[PBE+D3(BJ)] WMoS4 (P-6m2), +1.2% biaxial strain in the (0001) plane (remark: without LO-TO splitting): highest phonon wavenumber at q = 0 (without LO–TO splitting) = 462 cm⁻¹
[PBEsol] rock salt LaAs (Fm-3m, cubic), -3% biaxial strain in the (001) plane (remark: without LO-TO splitting): highest phonon wavenumber at q = 0 (without LO–TO splitting) = 164 cm⁻¹
[PBE+D3(BJ)] TlLiOS (P4/nmm, tetragonal) (remark: without LO-TO splitting): highest phonon wavenumber at q = 0 (without LO–TO splitting) = 501 cm⁻¹
[LDA] SiC (P-6m2, hexagonal), +1.2% biaxial strain in the (0001) plane (remark: without LO-TO splitting): highest phonon wavenumber at q = 0 (without LO–TO splitting) = 986 cm⁻¹ [experimental value: unstrained SiC (3C (zinc blende), F-43m): highest zone-centre phonon = 797.5 cm⁻¹ (292 K, FTIR reflectance)]